First-principles data

## Co3NiSi8 (Pm-3m)
PBEsol results
volume: 13 Å³ per atom

## spinel Zr3N4
PBEsol results
volume: 13 Å³ per atom
experimental value: Zr3N4 (I-43d): volume = 10.94 Å³/atom (diffraction)

## L12 MnNi3 (Pm-3m)
SevenNet-0 (machine-learned potential) results
volume: 11 Å³ per atom
experimental value: volume = 11.60 Å³/atom (diffraction)

## AlMn2Sb (P2_1), uniaxial strain ∥ [001]: +2%
PBE results
longest distance from Al to its first shell of neighbours: 3.141 Å
mean transverse strain: -0.495 %

## ordered In0.5Al0.5N (P3m1), uniaxial strain ∥ [0001]: +2%
PBE results
remark: without LO-TO splitting
highest zone-center phonon frequency: 669 cm⁻¹

## ordered Mg0.25Zn0.75Se (P3m1), +3% (0001) biaxial strain
PBEsol+D3(BJ) results
volume: 24 Å³ per atom

## Ge2Sn2S3Se (Cm)
SevenNet-l3i5 (machine-learned potential) results
formation energy: -0.3 eV per atom

## WTa2N3 (P-6)
PET-OMAD-S (machine-learned potential) results
elastic constant C44: 193.9 GPa
Poisson's ratio (Hill average): 0.281
longitudinal speed of sound in a polycrystal: 6.044 km/s
transverse speed of sound in a polycrystal: 3.337 km/s
elastic Debye temperature: 497.3 K

## AlBi2ScO6 (R3), +1% (0001) biaxial strain
AM05 results
mean electron effective mass: 0.55 electron masses

## In3ScO6 (R3)
LDA results
calculated band gap: 2.1 eV

## Ni3GeSi (Cmcm)
PBEsol results
longest distance from Ni to its first shell of neighbours: 2.622 Å

## rock-salt TiN (Fm-3m)
LDA results
elastic constant C44: 179.9 GPa
Poisson's ratio (Hill average): 0.225
longitudinal speed of sound in a polycrystal: 10.38 km/s
transverse speed of sound in a polycrystal: 6.181 km/s
elastic Debye temperature: 976.0 K
experimental value: C44 = 163 GPa (cubic), Poisson's ratio = 0.23 (298 K), longitudinal speed of sound = 9.4 km/s (Brillouin scattering), transverse speed of sound = 5.72 km/s (Brillouin scattering), Debye temperature = 636 K (B1, calorimetric, computed per mole of metal atoms only, low-temperature specific heat)

## AlGa2ScN4 (P3m1)
PBE results
remark: without LO-TO splitting
highest zone-center phonon frequency: 741 cm⁻¹

## AlGa3P3As (Cm), +2% (001) biaxial strain
r2SCAN results
calculated smallest direct gap: 1.546 eV

## ordered FeGe0.25Si0.75 (R3)
AM05 results
density of states at the Fermi level: 0.893 states/eV per atom
spin polarisation near the Fermi level: 3.76 %
largest spin moment on one atom: 0.124 μB

## CuCdO2 (R3m), uniaxial strain ∥ [0001]: -0.5%
optB86b-vdW results
density of states within about 0.2 eV of the Fermi level: 0.810 states/eV per atom
mean Fermi velocity: 1.913 10⁵ m/s
largest spin moment on one atom: 0.001 μB

## ordered ZnSe0.5Te0.5 (P3m1), applied [1-100]–[0001] shear of +3%
HSE06@PBE results
calculated band gap: 1.3 eV
experimental value: unstrained ZnSe0.5Te0.5 (alloy, F-43m): band gap = 2.3 eV

## rhombohedral GeTe, uniaxial strain ∥ [0001]: -1.2%
PBEsol results
lattice constant a: 4.174 Å
lattice constant c: 10.36 Å
density: 6.382 g/cm³
mean distance to the nearest neighbour: 2.834 Å
shortest distance from Ge to its first shell of neighbours: 2.834 Å
longest distance from Ge to its first shell of neighbours: 3.108 Å
experimental value: unstrained GeTe (R3m): density = 6.2 g/cm³ (approximate); unstrained GeTe (rhombohedrally distorted NaCl type, R3m): a = 4.19, c = 10.6 Å

## FeCrCl4 (Cm), -2.4% (001) biaxial strain
LDA results
density of states within about 0.2 eV of the Fermi level: 0.701 states/eV per atom
spin polarisation near the Fermi level: -15.30 %
largest spin moment on one atom: 3.620 μB
energy relative to the unstrained cell: 7.274 meV/atom
mean in-plane stress, positive in tension: -2.473 GPa

## Mo2VSc (P2/m), +3% (010) biaxial strain
r2SCAN results
volume: 16 Å³ per atom

## HfZr2TiSe8 (R3m)
LDA results
density of states within about 0.4 eV of the Fermi level: 0.417 states/eV per atom

## Cs2HgSe (Fm-3m), on the lattice of Cs2HgTe
GW (G0W0 from LDA) results
calculated band gap: 2.5 eV

## PbSnO2Se (P4/mmm)
PBEsol results
remark: doubtful
density of states within about 0.2 eV of the Fermi level: 0.120 states/eV per atom

## GeSe2 (P-3m1)
rev-vdW-DF2 results
density of states within about 0.2 eV of the Fermi level: 0.316 states/eV per atom
mean Fermi velocity: 3.296 10⁵ m/s